Calculated properties

Within DFT (r2SCAN), ThAu2Ge2 (space group P4/nmm) is found to have an average volume per atom of 20.6 A^3/atom. Within SevenNet-l3i5 (machine-learned potential), Fe3AlO6 (space group R3) (+1.6% uniaxial strain along [0001]) is found to have an average volume per atom of 10.2 A^3/atom. Experiment gives GeO2 (P42/mnm) a volume of 9.21 Å³/atom (diffraction). β-cristobalite-type germanium dioxide (space group I-42d) was studied in DFT (r2SCAN), where its average volume per atom equals 16.0 A^3/atom. tetragonal Fe₂BaPAs (space group I4mm) (ε_biax = +3% in the (110) plane) was studied in PET-MAD-S 1.6 (machine-learned potential), where its average volume per atom equals 19.6 A^3/atom. tetragonal NbHf₂N₃ (space group I4/mmm) ([001] axis strained uniaxially by -1.2%) was studied in DFT (PBEsol), where its average volume per atom equals 11.0 A^3/atom. In experiments on MgGeO3 (C2/c), the volume is 10.88 Å³/atom (293 K, diffraction). monoclinic magnesium metagermanate (MgGeO₃) (space group Cm) was studied in DFT (PBE), where its average volume per atom equals 11.2 A^3/atom. monoclinic ScHO₂ (space group P2₁/m) was studied in MACE-MPA-0+D3(BJ) (machine-learned potential), where its average volume per atom equals 9.1 A^3/atom. tetragonal niobium phosphide (NbP) (space group I4₁md) (ε_biax = +1% in the (001) plane) was studied in DFT (PBE), where its average volume per atom equals 16.1 A^3/atom. tetragonal PtTaSi₂ (space group P4/mmm) was studied in DFT (r2SCAN), where its average volume per atom equals 14.5 A^3/atom. tetragonal TaK₂SbO₆ (space group P4/mmm) ([110] axis strained uniaxially by +3%) was studied in DFT (r2SCAN), where its average volume per atom equals 12.8 A^3/atom. MoReS2Se2 (space group P3m1) was studied in DFT (LDA), where its average volume per atom equals 17.8 A^3/atom. CuAu-ordered GaSb₀.₅As₀.₅ (space group P-4m2) (ε_biax = +1.6% in the (100) plane) was studied in DFT (PBEsol), where its average volume per atom equals 26.3 A^3/atom.